DFT results

CSi₃ in P3m1, (11-20) surface, 6.7 Å slab; MEAM (force field); E_surf: 1.88 J/m²
ordered Sn₀.₅Si₀.₅O₂ in Cmmm, (0 1 0) surface, 13.0 Å slab; DFT-PBE; electron affinity χ: 5.86 eV
BaGeO₃ in P2₁2₁2₁; DFT-r2SCAN; volume: 17.1 Å³ per atom
Zintl phase TlNa; DFT-PBEsol; volume: 25.8 Å³ per atom [experiment: volume 26.19 Å³/atom (diffraction)]
ordered Zr₀.₅Ti₀.₅Si₂ in F222, (1 1 0) surface, 4.3 Å slab; DFT-PBE (remark: doubtful: the cells may differ in a second way, such as a distortion that only some of them made, so their differences needn't come from the stated change); work function Φ: 3.66 eV
Cd2SSe in P3m1, (11-20) surface, 4.2 Å film; AM05; electron affinity χ: 3.53 eV
ordered Al₀.₇₅In₀.₂₅Sb in P-43m, Oᵢ⁰, 32-atom simulation cell, with respect to the elemental phases; DFT-PBEsol; defect formation energy: -2.10 eV
CoPtSi2 in Pmn21, (100) surface, 8.6 Å film; DFT-PBEsol; calculated energy gap: 0.00 eV
AlB₄As₅ in R3m, (11-20) surface, 5.3 Å slab; DFT-PBEsol; work function Φ: 5.36 eV
WSeTe in R3m, sheet, 1 layer; DFT (LDA) (remark: doubtful); electron affinity χ: 3.25 eV
W₆Ta in Fmmm; DFT-r2SCAN; volume: 16.2 Å³ per atom
Tl3Br2I in P-6m2; PET-MAD-S 1.6 (machine-learned potential); lowest zone-centre optic mode frequency (negative when imaginary): 27.11 cm-1
ordered Ga₀.₂₅In₀.₇₅N in Cm; DFT-PBE; volume: 15.0 Å³ per atom
CrTiO₄ in Cmmm, (0 1 0) surface, 13.0 Å slab; revPBE+U; density of states within about 0.2 eV of the Fermi energy: 0.290 states/eV per atom; spin polarisation near the Fermi level: 99.96 %; highest spin magnetic moment among all atomic sites: 2.663 μB
Zn₂CdS₂Se in P3m1, Va_{S}⁰ (next to 1 Cd and 3 Zn), supercell of 24 atoms; DFT-PBE; calculated widest DOS gap near the Fermi level E_F: 0.786 eV; calculated HOMO-LUMO gap: 0.786 eV
CoNiSi4 in R-3m, neutral Co interstitial, 24-atom cell, from the pure elements; DFT (LDA) (remark: doubtful: it includes the strain energy of another functional's geometry); defect formation energy: 0.02 eV